DFT results

[r2SCAN+U] wakefieldite (yttrium orthovanadate): bulk modulus = 139 GPa; vs observed: bulk modulus = 130 GPa (powder, high-pressure X-ray diffraction in nitrogen)
[r²SCAN] Rh4Sn3As (Pm): bulk modulus = 140 GPa